rhombohedral Sc₂SbTe (R3̄m) | r²SCAN+rVV10 | V/N 25.2 Å^3/atom
monoclinic CaLaN₄ (C2) | r²SCAN+rVV10 | V/N 13.7 Å^3/atom
monoclinic ZrCl₃ (C2/m) | r²SCAN+rVV10 | V/N 25.4 Å^3/atom
rhombohedral CuTi₃₂O₄N₁₂ (R3̄m), ISPIN = 1 | r²SCAN | V/N 12.5 Å^3/atom
monoclinic FeSbSe (P2₁/c) | r²SCAN+rVV10 | V/N 17.8 Å^3/atom
Rb2AgVTe4 (Fddd) | r²SCAN | V/N 37.4 Å^3/atom
ThCo2Ge2 (I4/mmm) | r²SCAN | V/N 16.7 Å^3/atom
triclinic Bi₃Nb₁₂WO₃₆ (P1) | r²SCAN | V/N 12.9 Å^3/atom
cubic Ba₂CaSeO₆ (Fm3̄m) | r²SCAN | V/N 13.8 Å^3/atom
tetragonal CaTb₂Zn₃ (P4/mmm) | r²SCAN+rVV10 | V/N 22.8 Å^3/atom
AgInS2 (P-4m2) | r²SCAN+rVV10 | V/N 24.2 Å^3/atom; vs experiment: AgInS2 (R-3m): volume = 19.76 Å³/atom (diffraction)
ScOs2 (P63/mmc) | r²SCAN | V/N 16.5 Å^3/atom
BaHf4Se8 (R-3m) | r²SCAN+rVV10 | V/N 29.1 Å^3/atom
LiTlZnS2 (I-4m2) | r²SCANh | V/N 20.7 Å^3/atom
monoclinic MgV₈O₂₀ (Pm) | r²SCAN+rVV10 | V/N 12.2 Å^3/atom
Ta3GaN (Cmcm) | r²SCAN | V/N 14.3 Å^3/atom
Sc2TiO5 (Cmcm) | r²SCAN | V/N 12.5 Å^3/atom
tetragonal Ni₉InSb₂ (P4/mmm) | r²SCAN | V/N 12.6 Å^3/atom
trigonal In₂SeS (P3m1) | r²SCAN+rVV10 | V/N 32.2 Å^3/atom
stannite Cu₂ZnSiS₄ (I4̄2m), ISPIN = 1 | r²SCAN | V/N 17.9 Å^3/atom; vs experiment: Cu2ZnSiS4 (Pmn21): volume = 18.26 Å³/atom (296 K, diffraction)
tetragonal Sc₄HfN₄ (I4/m) | LDA | V/N 12.2 Å^3/atom
triclinic TiNb₂O₇ (P1) | r²SCAN | V/N 13.3 Å^3/atom
tetragonal Ti₆Tl₂O (I4/mmm) | r²SCAN | V/N 16.3 Å^3/atom
orthorhombic CsUSbO₆ (Imma) | r²SCAN | V/N 17.3 Å^3/atom
monoclinic K₂Zn₃SnP₄ (Cm) | r²SCAN+rVV10 | V/N 22.6 Å^3/atom
tetragonal Ca₄Sb₂S (I4̄2d) | HSE06 | V/N 28.4 Å^3/atom
orthorhombic YRhGe₂ (Immm) | r²SCAN | V/N 18.8 Å^3/atom
Ti₂SnC MAX phase | r²SCAN | V/N 14.9 Å^3/atom
orthorhombic YAlN₂ (Pna2₁) | r²SCAN | V/N 13.7 Å^3/atom
orthorhombic Li₂FeAlO₄ (C222₁) | r²SCAN+U | V/N 11.0 Å^3/atom
triclinic HgZn₁₅Si₈O₄₀ (P1) | r²SCAN | V/N 13.7 Å^3/atom
Ba3YRu2O9 (P63/mmc) | r²SCAN | V/N 14.6 Å^3/atom